Benchmark for kermesite (Sb2OS2) (P-1)

Density. Calculations give 4.865 g/cm³ with r2SCAN+D3(BJ), 4.39 g/cm³ with DFT (PBE), 4.78 g/cm³ with r2SCAN+D4 and 4.83 g/cm³ with r2SCAN+rVV10. In the lab it is 4.68 g/cm³ (kermesite), 4.7 g/cm³ (kermesite), 4.6 g/cm³ (kermesite) and 4.5 g/cm³ (kermesite).

Volume. Calculations give 22.09 Å³/atom with r2SCAN+D3(BJ), 22.38 Å³/atom with r2SCAN+D4, 21.84 Å³/atom with rev-vdW-DF2, 22.26 Å³/atom with r2SCAN+rVV10 and 24.46 Å³/atom with DFT (PBE). In the lab it is 21.36 Å³/atom (diffraction) and 22.01 Å³/atom (diffraction).